DFT results

formula; space group; system; theory; remark; result; measured
Ti₃TaO₈; #47; -; LAK; -; average DOS within approximately ±0.4 eV of the Fermi level 0.518 states/eV per atom; -
IrCoNiSi6; Imm2; neutral Co interstitial, 36-atom cell; GGA-PBEsol; -; average DOS within approximately ±0.4 eV of the Fermi level 0.246 states/eV per atom; -
Pt₂STe; #11; -; GGA-PBEsol; -; "a-axis lattice constant 6.556 Å; b 3.754 Å; lattice parameter c 6.784 Å; calculated density 11.25 g/cc; average nearest-neighbor distance 2.380 Å; lattice angle β of the conventional cell 103.5 degrees"; -
coesite (silica); -; silicon-site boron (site 2 of 2), 1 in 8; GGA-PBEsol; -; energy of substitution 4.17 eV; -
Ge3H; -; sheet; MS2; -; ionization potential (IP) 4.73 eV; -
Cu3RhCo2Al6; Cmmm; -; LAK; -; calculated band gap Eg 0.00 eV; -
MoZr₃N₄; #187; (112̄0) face, 4.7 Å film; GGA-PBE; -; work function Φ 3.61 eV; -
ZnNi₄La; #187; -; GGA-PBEsol; -; atomic volume 14.2 Å³ per atom; -
Zr₂SiGe; #31; (100) face, 9.6 Å film; LDA; -; work function Φ 3.80 eV; -
Mg5ZnS2Se3Te; Pm; -; GGA-PBEsol; -; me* 0.19 m_e; -
MoWS₃Se; #6; freestanding sheet, 1 layer; LAK; doubtful; ionization potential (IP) 6.06 eV; -
CuCo₉; #38; (010) face, 12.5 Å film; GGA-PBE; -; "average DOS within approximately ±0.2 eV of the Fermi level 0.905 states/eV per atom; spin polarization ratio near the Fermi energy -68.37 %; maximum site-projected spin moment 1.935 μ_B"; -
MgSc₂O₄; #227; neutral scandium vacancy, 28-atom cell, from the pure elements; MACE-MPA-0 (machine-learned potential); -; E_f 12.69 eV; -
PtTe; R-3m; sheet, 2 layers; PBE+D3(BJ); -; "average nearest-neighbor distance 2.609 Å; thickness between the outermost atoms 10.55 Å; mean spacing of neighbouring layers 6.558 Å"; -
Cs₂HfCl₆ (cesium hafnium chloride); #225; (111) face, 17.8 Å film; SevenNet-l3i5 (machine-learned potential); -; surface energy 0.04 J/m^2; -
Bi₁₃O₂₀; #197; bismuth-site tin (4-fold site), 1 in 13; LDA; -; average DOS within approximately ±0.4 eV of the Fermi level 0.000 states/eV per atom; -
SiGe₂N₄; #11; (010) face, 6.0 Å film; optB88-vdW; -; CBM depth below vacuum 4.93 eV; -
AlGa₂In₂P₅; #8; indium-site hafnium (site 1 of 2), 1 in 6; GGA-PBEsol; -; "a-axis lattice constant 6.886 Å; b 3.968 Å; lattice parameter c 16.45 Å; mean dopant–neighbour distance over the 4 closest atoms 2.473 Å; ΔV_atom/V_atom 0.142 %"; -
MnPTe₃; -; freestanding sheet; GGA-PBEsol; -; work function Φ 4.39 eV; -
Cs₂Rb₂Se₃S₃; #8; (010) face, 11.9 Å film; GGA-PBE; -; CBM depth below vacuum 3.35 eV; -
α-diniobium carbide; #62; neutral boron interstitial defect, 24-atom cell, C-rich; GGA-PBE; doubtful: it includes the strain energy of another functional's geometry; E_f -0.10 eV; -
Au (gold); #225; -; GGA-PBE; -; atomic volume 17.9 Å³ per atom; volume = 16.88 Å³/atom (293 K, diffraction)
Ni₂PtFe; #47; (110) face, 4.2 Å film; GGA-PBE; -; magnetization M 1.22 μB per atom; -
monoclinic zirconium dioxide; -; -; LDA; -; "a-axis lattice constant 5.087 Å; b 5.185 Å; lattice parameter c 5.241 Å; calculated density 6.003 g/cc; average nearest-neighbor distance 2.073 Å; lattice angle β of the conventional cell 99.50 degrees"; a = 5.147, b = 5.204, c = 5.313 Å (X-ray powder diffraction, on the paper's own axes), density = 5.7 g/cm³ (monoclinic, given as specific gravity)